According to rev-vdW-DF2//r²SCAN+rVV10, tricarbonyl(1,3-cyclohexadiene)ruthenium adsorbed on a full inhibitor layer of butanethiol (bound by BuSH → C4H9S* + ½ H2; 5.7 per nm²) on Ru (0001), bare (1.57 nm² cell) (remark: not checked against measurements) has an adsorption energy for molecular (undissociated) adsorption, negative if favorable of -0.39 eV.
According to r²SCAN+rVV10, one Ca atom on free-standing monolayer GaSe with one Se vacancy in the upper face (remark: not checked against measurements; from below, a trap on the path costs more to leave) has a through-layer migration barrier for an atom landing on the upper face, relative to its landing site of 1.33 eV and a permeation barrier through the sheet from the lower side, relative to the adsorption site where the atom lands of 0.98 eV.
At the transition-state theory on r²SCAN+rVV10 (no better than guessing on published processes) level, the initial uptake of HfCl4 after the inhibitor pyridine (100 Pa; a full layer wherever it stays) on clean Mo(110) vs. amorphous SiO2 with 4.1 OH/nm² (precursor at 10 Pa) (remark: this method missed its lab check on sticking probabilities; first steps on ideal surfaces, not a film's selectivity; one patch of a glass that a learned potential made; the limits are for a further step that takes 1 s or no time; the slab has a lower form; this approach missed its lab check on selectivity) shows a lower limit of the common logarithm of the Mo(110)-to-SiO2 uptake-rate ratio at 150 °C of -9.8, a lower limit of the common logarithm of the Mo(110)-to-SiO2 uptake-rate ratio at 250 °C of -11.2, a lower limit of the common logarithm of the Mo(110)-to-SiO2 uptake-rate ratio at 350 °C of -11.9, an upper limit of log10(R_Mo(110)/R_SiO2) for uptake at 150 °C of -7.9, an upper limit of log10(R_Mo(110)/R_SiO2) for uptake at 250 °C of -7.2 and an upper limit of log10(R_Mo(110)/R_SiO2) for uptake at 350 °C of -6.6.
At the LAK on r²SCAN geometries level, an In atom (bonded to 5 O; 3.26 Å from the defect) at interstitial H (charge -1; as H on metal; nearest metals Zn at 1.6 Å, In at 2.0 Å, Zn at 2.3 Å, Zn at 2.8 Å and In at 3.3 Å) in a-InZnO (In:Zn = 1:2) (remark: such values missed their lab check, which had only other elements; a learned potential made the glass; usually not the lowest form at this charge) shows a ¹¹⁵In nuclear quadrupole coupling constant (C_Q) of 94 MHz.
At the HSE06-D3(BJ)//r²SCAN+rVV10 level, (benzene)(1,3-cyclohexadiene)ruthenium adsorbed on a full inhibitor layer of acetic acid (bound by AcOH + NH2* → C2H3O2* + NH3; 4.3 per nm²), less one molecule per cell, on amorphous Si3N4 with 4.3 NH2 and 4.3 NH per 100 Å² of surface (1.16 nm² cell) (remark: not checked against measurements; one patch of a glass that a learned potential made; the slab has a lower form) shows an adsorption energy for molecular (undissociated) adsorption, negative if favorable of -0.85 eV.
At the HSE06 on r²SCAN geometries level, an O atom (bonded to 1 In, 1 Ga and 1 Zn; 3.72 Å from the defect) at an O vacancy holding two H (charge 0; as two H on metals; the missing O was bonded to 2 In, 1 Ga and 1 Zn; nearest metals Ga at 2.1 Å, In at 2.2 Å, Zn at 2.3 Å, In at 2.5 Å and Zn at 3.2 Å) in glassy InGaZnO4 (remark: such values missed their lab check; a learned potential made the glass) shows a C_Q (e²qQ/h) of ¹⁷O of 5.42 MHz.
At the PBEsol on r²SCAN+rVV10 geometries level, a free-standing (110) film of 6 cation layers cut from tetragonal (P42/nmc) Hf0.5Zr0.5O2 (indexed on a 3.6 × 3.6 × 5.2 Å cell, Hf and Zr in alternate planes, with 1 × (O replaced by NH) on each face per 26 Å² cell) (remark: not checked against measurements) shows a bulk energy difference ΔE, parent phase minus monoclinic (P21/c) phase of 106.6 meV per cation.
At the optB88-vdW//rev-vdW-DF2 level, the dissociation step *CCHCHC → *CHCHC + *C on the (111) facet of Rh (remark: not checked against measurements) shows a reaction energy E_rxn, non-interacting separate adsorbates of 0.56 eV.
At the RPBE level, the Σ27 (115)[1-10] symmetric tilt grain boundary in rock-salt TiC (remark: not checked against measurements) shows a work of separation of 2.46 J/m².
At the HSE06 ΔSCF level, an N atom (bonded to 1 N at 1.61 Å and 3 Si at 1.74 to 1.99 Å; 1.6 Å from the defect's centre; 4.7 Å into the amorphous Si3N4 from the interface at the metal face (0001) of Al0.25Ga0.75N) at an N dangling bond (backed by two Si) (charge +1; 3.5 Å into the amorphous Si3N4 from the interface at the metal face (0001) of Al0.25Ga0.75N) in a stack of Al0.25Ga0.75N/Si3N4 heterostructure formed on the polar surfaces of Al0.25Ga0.75N (remark: atoms' shifts narrowly missed their lab check; one small model of the interface; includes this model's interface dipole) shows a N 1s binding energy shift referenced to the average in the interior of defect-free Al0.25Ga0.75N of 3.02 eV.
At the DFT-PBEsol level, Ti-substituted Hf0.5Zr0.5O2 with the tetragonal P42/nmc structure and an Ti cation fraction of 6.25% (clamped to the polar phase's (001) plane at -1% biaxial strain, in its own lowest orientation, one quasi-random Hf15Zr15Ti2O64 cell) (remark: the same calculation in r2SCAN+rVV10 missed its lab check; the tetragonal cell has distorted in this method) shows an energy relative to the polar orthorhombic Pca2_1 film of 39.3 meV per formula unit.
At the r²SCAN+rVV10 level, amorphous HfO2 bearing 6.7 OH per nm², with adsorbed SiH2 (coverage 0.84 per nm², intact) (remark: one small patch, and a learned potential made the glass; at best metastable, as a reacted form is lower in r2SCAN+rVV10; a bond of the surface opens) shows an E_def(surface) of 3.58 eV, an adsorbate distortion energy of 0.15 eV, an interaction energy of the strained adsorbate and surface in the distortion/interaction analysis of -4.69 eV, a nonlocal dispersion component of E_ads of -0.18 eV, a ZPE change on adsorption of 0.18 eV and a highest adsorbate harmonic frequency of 2221 cm^-1.
According to ωB97M-V//ωB97X-D3(BJ), the gas-phase dissociation SiMe2(iPr)⁻ → SiMe2 + iPr⁻ (remark: not checked against measurements) has an energy change on dissociation at 0 K of 3.57 eV.
According to harmonic transition-state theory on RPBE//rev-vdW-DF2, the reaction Ni(iPr-dad)2* → Ni(iPr-dad)* + iPr-dad* on Ni/Si-terminated NiSi(111) (iPr-dad: 1,4-diisopropyl-1,4-diazabutadiene) (remark: the path may rise further; only an estimate, as no saddle converged) has a log10 γ at 300 °C, γ = reaction probability per gas-surface collision of -19.8.
According to PBEsol ΔSCF on r²SCAN geometries, a nitrogen-for-oxygen substitution next to a germanium-for-silicon substitution in alpha-quartz SiO2 (charge -1, atom: Ge with 1 N at 1.72 Å and 3 O at 1.78 to 1.79 Å, part of the defect) (remark: such values missed their lab check) has a Ge 2p XPS chemical shift vs. Ge on the Si site (q = 0) of -2.25 eV.
According to HSE06 (relaxed in HSE06), interstitial H in amorphous In-Ga-Zn oxide (In:Ga:Zn = 4:1:1) (174-atom sample no. 1, Fermi level at the conduction band minimum, against ½H2) (remark: a learned potential made the glass; the activation energy is too high, to judge by measurements) has a formation plus migration energy for long-range diffusion, from the lowest-energy site, charge state +1 of -0.01 eV.
According to RPBE, CaCu2Si2 (I4/mmm) has an a of 4.1095 angstrom and a unit cell dimension c of 9.9974 angstrom. Experimentally, it has a = 4.04, c = 10 Å (diffraction).
According to PBE0-D3(BJ)//ωB97X-D3(BJ), the removal of one chlorine atom from an isolated MoOCl molecule to leave MoO (remark: not checked against measurements) has a BDE(0 K) of 4.66 eV.
According to LAK, a TiN(111)/orthorhombic Hf0.5Zr0.5O2/TiN(111) heterostructure with one Zr atom replaced by La (2.5 Å from the electrode's outer plane at interface 1, at a site bonded to 6 O, 6.3×10¹³ per cm²) (remark: one site in one model; far spins add noise; not checked against measurements) has a defect formation energy (DFE) at the electrode's EF, w.r.t. La(dhcp) and Zr(hcp) of -0.53 eV.
At the RPBE on rescaled PBEsol geometries level, an isolated [2-1-10] nanowire with a diameter of 0.87 nm, made of Co (P63/mmc, hexagonal) (14 atoms per repeat, 300 K, current along the wire) (remark: not checked against measurements) shows a Sharvin conductance of 10.6 G₀, a ballistic conductance per unit area of 1.33 ×10¹⁵ S/m², an area-normalized ballistic conductance relative to bulk of 1.25, an electrical conductivity normalized to the bulk value for the same constant relaxation time of 1.26 and a percentage of ballistic conductance carried by majority-spin electrons of 42 %.
At the harmonic transition-state theory on optB88-vdW//rev-vdW-DF2 level, the reaction Co(EtCp)2* → Co(cyclo[C(CHCH3)CHCHCHCH])(EtCp)* + H* on Al/Co-terminated CoAl(110) (remark: the same calculation in rev-vdW-DF2 missed its lab check on barriers) shows a log10(kf/s⁻¹) at 200 °C of 6.7, a log10(kf/s⁻¹) at 300 °C of 7.9, a log10(kf/s⁻¹) at 400 °C of 8.7, a log10 of the backward rate constant in site⁻¹ s⁻¹ at 300 °C and unit coverages of 2.7 and a log10 γ at 300 °C, γ = reaction probability per gas-surface collision of 0.0.
At the hybrid DFT (HSE06) level, vacant O site near the boundary between non-crystalline SiO2 and non-crystalline InGaZnO4 (model 2) (5.4 Å into the amorphous SiO2 from interface 1, total charge 0, reaction: Si-Si + H2 → Si-H + H-Si) (remark: one path at one site in one model; may include a change elsewhere in the stack; not checked against measurements) shows an energy change from the isolated neutral site and gaseous H2 to the initial state of 0.39 eV, an energy at the top of the minimum-energy path relative to the unreacted neutral site and isolated H2 of 2.57 eV and a relative energy of the final state (zero: separated neutral site and H2 gas molecule) of -0.07 eV.
At the r²SCAN+rVV10 level, a tetragonal PbTiO3(001) thin film (space group P4mm) with vanadium (001) top and bottom electrodes shorted together (17 cation planes thick, ending in TiO2, bcc V strained to fit the film, abrupt single-domain model, at the interface that the polarization points toward) (remark: not checked against measurements; the electrode is strained by up to 7.9%) shows a number of contacts from film O to electrode V, normalized by interface area of 13.3 per nm², a shortest O(film)–V(electrode) distance of 1.99 angstrom, an avg. contact length, film O to electrode V of 1.99 angstrom, a number of contacts from film Ti to electrode V, normalized by interface area of 33.2 per nm², a shortest Ti(film)–V(electrode) distance of 2.71 angstrom and an avg. contact length, film Ti to electrode V of 2.85 angstrom.
At the r²SCAN+rVV10 level, the reaction O-H* + SiMe3(NMe2) → O-SiMe3* + HNMe2 (first ligand exchange) on AlN(10-10) passivated with OH on Al and H on N, one on each top-layer atom (0.93 nm² cell) shows a bond distance of the new Si-O bond in the product state of 1.64 angstrom.